When MnCo2Mg3 (P4/mmm) (on the lattice of MnCo2Tl3) is calculated with HISS, the theoretical energy band gap is 0.00 eV.
We ran mTASK on zinc-blende CdS (F-43m) and found that its theoretical energy band gap is 2.91 eV. Experimentally, it has a band gap of 2.42 eV (sphalerite, 298 K).
We ran rev-vdW-DF2 on MgHf2C (R3m) (with the lattice vectors of MgTi2C) and found that its theoretical energy band gap is 0.00 eV.
When Si4GeSn3 (P3m1) (+1.6% (0001) biaxial strain, out-of-plane dimension fixed) is calculated with WC, the theoretical energy band gap is 0.00 eV.
When MgZn2F6 (P-31m) is calculated with r2SCAN, the theoretical energy band gap is 5.25 eV.
We ran WC on InBiTa2O8 (I-4) and found that its theoretical energy band gap is 1.74 eV.
When BaSrTi2Sn4O12 (I4mm) ((001)-plane biaxial strain: +1%) is calculated with HSE06, the theoretical energy band gap is 2.47 eV.
When C7H5Br2NO2 (P-1) is calculated with LDA, the theoretical energy band gap is 2.67 eV.
When AgSnSb (P3m1) (+0.5% biaxial strain in the (0001) plane) is calculated with HSE12s, the theoretical energy band gap is 0.00 eV.
When Zr3GaN (Cmcm) (+2% uniaxial strain along [001]) is calculated with r2SCAN, the theoretical energy band gap is 0.00 eV.
We ran HSEsol on C6H12S2 (P-1) and found that its theoretical energy band gap is 3.32 eV.
When CaZnSi (P-6m2) is calculated with HSE06, the theoretical energy band gap is 0.00 eV.
When LiAgGa2Sn2Se8 (Imm2) is calculated with HSE06, the theoretical energy band gap is 0.91 eV.
We ran PBEsol+DMFT on Mn2FeAl3 (P4/mmm) ((001)-plane biaxial strain: -2%) and found that its theoretical energy band gap is 0.00 eV.
When Sb2S3 (Fddd) is calculated with mBEEF, the theoretical energy band gap is 0.38 eV. When Sb2S3 (Pnma) is measured, the band gap is 1.7 eV (0 K).
We ran HSE06+D3(BJ) on V2Sn3Te10 (C2/m) and found that its theoretical energy band gap is 0.00 eV.
We ran r2SCAN on BaSrO2 (P-3m1) and found that its theoretical energy band gap is 3.09 eV.
When Y2SbTe (Imma) is calculated with PBEsol, the theoretical energy band gap is 0.00 eV.
When Mg3SnSi2O8 (C2/m) is calculated with DD-RSH-CAM, the theoretical energy band gap is 4.36 eV.
When BaCaSnBiO6 (F-43m) is calculated with TPSS, the theoretical energy band gap is 0.00 eV.
When LaSc3Co4Ge2Si2 (I4mm) (-3% (001) biaxial strain, out-of-plane dimension fixed) is calculated with PBEsol, the theoretical energy band gap is 0.00 eV.
We ran MS-B86bl on MnAu3 (I4/mmm) (remark: not the ground state) and found that its theoretical energy band gap is 0.00 eV.
When Na2Ba2UO2S4 (P-1) (+4.5% (001) biaxial strain, out-of-plane dimension fixed) is calculated with EV93, the theoretical energy band gap is 1.38 eV.
When Y3Cu4Ge4 (Immm) (+1.5% uniaxial strain along [001]) is calculated with HSE06, the theoretical energy band gap is 0.00 eV.
When AsFCl2 (Cm) (under 4 GPa pressure) is calculated with r²SCAN+D3(BJ) (remark: doubtful: it relaxed to a cell whose proportions differ from the given one's by over 8%), the theoretical energy band gap is 3.40 eV.
When Na2Sb2SeS3 (R-3m) is calculated with HSE12 (remark: doubtful: the cell's symmetry or starting geometry may have kept it from a lower structure), the theoretical energy band gap is 1.60 eV.
When MnAu2Ga (Fm-3m) is calculated with N12-SX, the theoretical energy band gap is 0.00 eV.
When Zn2SiS4 (I-42d) is calculated with r2SCAN, the theoretical energy band gap is 2.78 eV.
We ran GW (G₀W₀@PBEsol) on WSe2 (P-6m2) (under 4 GPa pressure) and found that its theoretical energy band gap is 1.48 eV. When WSe2 (P-6m2) is measured, the optical gap is 1.74 eV (film, 1 layer, 12 K, micro-photoluminescence).
When C10H8Br2F2Sb2Pt (P-1) (+2% biaxial strain in the (100) plane, other dimensions held) is calculated with optB88-vdW, the theoretical energy band gap is 0.53 eV.
When Pb4TaNbO9 (P3c1) is calculated with TASK, the theoretical energy band gap is 3.25 eV.
We ran M08-SO on Cu4P3S4 (P-1) (with the lattice vectors of Cu4P3Se4) and found that its theoretical energy band gap is 4.34 eV.